1. Sc2ZrPd3 (P4/mmm): PET-OMAD-S (machine-learned potential) volume 17.6 Å³ per atom
2. CrFe2PtPd2 (C2/m): PET-OMat-S (machine-learned potential) volume 14.0 Å³ per atom
3. MoTi<sub>4</sub>C<sub>4</sub> (I4/m): r²SCAN volume 11.2 Å³ per atom
4. PdRh<sub>5</sub>Mn<sub>6</sub> (Cmmm): r²SCAN volume 14.1 Å³ per atom
5. ZnNiIrBa (R3m): r²SCAN volume 21.8 Å³ per atom
6. Mg<sub>2</sub>Ge (magnesium germanide) (P-62m): r2SCAN+SOC volume 19.9 Å³ per atom
7. AuNi<sub>4</sub>Sc (F-43m): r2SCAN+rVV10 volume 12.7 Å³ per atom
8. MnCo (Pm-3m): GGA-PBEsol volume 11.1 Å³ per atom
9. Se (selenium) (Pm-3m): r2SCAN+D3(BJ)-ATM volume 22.0 Å³ per atom [expt.: Se (P21/c): volume 29.25 Å³/atom (150 K, diffraction)]
10. SbAs<sub>3</sub>Se<sub>6</sub> (Pmc2<sub>1</sub>): r2SCAN+D3(BJ) volume 25.5 Å³ per atom
11. PdAg<sub>5</sub>Pt<sub>2</sub>Mg<sub>4</sub> (Cm): GGA-PBEsol volume 16.4 Å³ per atom
12. CuAgSrBaO<sub>4</sub> (Pmmm): r²SCAN volume 15.0 Å³ per atom
13. CsPSSe<sub>2</sub> (Immm): SevenNet-0 (machine-learned potential) volume 38.6 Å³ per atom
14. CoGdSi<sub>3</sub> (Fmm2): r²SCAN volume 15.6 Å³ per atom
15. MgS (magnesium sulfide) (Cmc2<sub>1</sub>): HSE volume 22.6 Å³ per atom [expt.: MgS (Fm-3m): volume 17.61 Å³/atom (diffraction)]
16. scheelite-type calcium molybdate: r²SCAN volume 13.0 Å³ per atom [expt.: volume 12.98 Å³/atom (diffraction)]
17. CoSc<sub>4</sub>Sb (C2/c): r2SCAN+rVV10 volume 21.5 Å³ per atom
18. RuMgO<sub>4</sub> (P2<sub>1</sub>/c): GGA-PBEsol volume 10.5 Å³ per atom
19. TaHfSi (P4/mbm): r2SCAN+SOC volume 17.1 Å³ per atom
20. SrCuScN (P4/nmm): SevenNet-0 (machine-learned potential) volume 19.9 Å³ per atom
21. AlAu<sub>6</sub>Ag<sub>2</sub> (Immm): r2SCAN+SOC volume 17.0 Å³ per atom
22. Pt<sub>4</sub>Ru<sub>5</sub> (I4/mmm): PET-OMAD-S (machine-learned potential) volume 14.0 Å³ per atom
23. Al<sub>3</sub>Ir<sub>6</sub>Y<sub>2</sub>B (P-6m2): r²SCAN volume 16.1 Å³ per atom
24. SmCo₂Ge₂ (I4/mmm): MACE-MPA-0 (machine-learned potential) volume 16.3 Å³ per atom